Computed values

With Stillinger-Weber (force field), we obtain for HgSe (space group Cm, No. 8) a cell volume per atom of 28.2 Å³ per atom. When HgSe (F-43m) is measured, the volume is 28.15 Å³/atom (diffraction).

With EAM (force field), we obtain for Co6AlAgCu6 (space group Pm) a cell volume per atom of 12.4 Å³ per atom.